Simulation summary

Q: What does r2SCAN give for YPt3Ge (P4mm, no. 99)?
A: The near-Fermi-level density of states (DOS, window half-width ≈ 0.2 eV) is 0.387 states/eV per atom, the shear modulus (VRH average) is 52.81 GPa, the E_Hill is 139.8 GPa, the C11 is 211.4 GPa, the C12 is 100.8 GPa and the C13 is 90.37 GPa.

Q: What does optB88-vdW give for VNiAs (Pnma, no. 62)?
A: The near-Fermi-level density of states (DOS, window half-width ≈ 0.4 eV) is 0.902 states/eV per atom.

Task: estimate the HSE06 result for Ge3PbC6 (R3m).
Answer: calculated electronic band gap 0.00 eV

Task: estimate the HSE06 result for Hf2CuCo3 (P63/mmc, no. 194) (remark: doubtful: it includes the strain energy of another functional's geometry).
Answer: ΔH_f -0.20 eV/atom

Q: What does PBEsol give for Tl2GeTe (I-42d)?
A: The ΔH_f is 0.11 eV/atom.

Q: What does HSE06 give for Au3BiS4 (C2/m, no. 12)?
A: The calculated electronic band gap is 0.00 eV.

Task: estimate the r2SCAN result for WAlSe4 (Cmmm).
Answer: calculated density 6.490 g/cc, mean nearest-neighbour distance 2.481 angstrom, lattice parameter along the a axis 8.351 angstrom, lattice constant b 8.923 angstrom, unit-cell edge length c 3.617 angstrom and mean distance d_avg of the 3 nearest atoms from the Se site 2.527 angstrom

Task: estimate the r²SCAN+D3(BJ) result for C6H8N2 (P21/c).
Answer: volume 8.5 Å³ per atom
In the lab, it shows a volume of 9.10 Å³/atom (20 K, diffraction).

Task: estimate the PBEsol result for DyAgCu4 (F-43m, no. 216) (biaxially strained by -2% in the (111) plane) (remark: doubtful).
Answer: near-Fermi-level density of states (DOS, window half-width ≈ 0.2 eV) 1.411 states/eV per atom and spin polarisation near the Fermi level -63.79 %

Task: estimate the r2SCAN result for Mg2Zn3S2Se3 (Imm2, no. 44) (biaxially strained by +1% in the (010) plane).
Answer: calculated smallest direct gap 2.426 eV

Q: What does r2SCAN give for TiMo3 (R-3m, no. 166) (biaxially strained by +3% in the (11-20) plane)?
A: The unit-cell edge length c is 2.875 angstrom, the calculated density is 8.639 g/cc, the mean nearest-neighbour distance is 2.686 angstrom, the minimum distance from Mo to its nearest neighbors is 2.686 angstrom, the distance from Mo to its farthest first-shell neighbor is 2.875 angstrom and the strain perpendicular to the (11-20) plane is -2.947 %.

Task: estimate the HSE06 result for Ag2CdGeS3Se (Cm, no. 8).
Answer: elastic Debye temperature θ_D 219.9 K

Q: What does PET-OMAD-S (machine-learned potential) give for Hf3Nb3Pt2 (Pmm2, no. 25) (ε_[010] = -3%, uniaxial)?
A: The strain energy is 12.78 meV/atom and the uniaxial stress (tension positive) is -7.763 GPa.

Task: estimate the OFR2 result for SnMo2Se8 (P-3m1, no. 164).
Answer: near-Fermi-level density of states (DOS, window half-width ≈ 0.4 eV) 0.553 states/eV per atom

Q: What does HSE06 give for Mg2GdPt9 (R-3m)?
A: The calculated electronic band gap is 0.00 eV.

Task: estimate the PBEsol result for LaVNO (P4/mmm).
Answer: net spin moment 0.00 Bohr magnetons per atom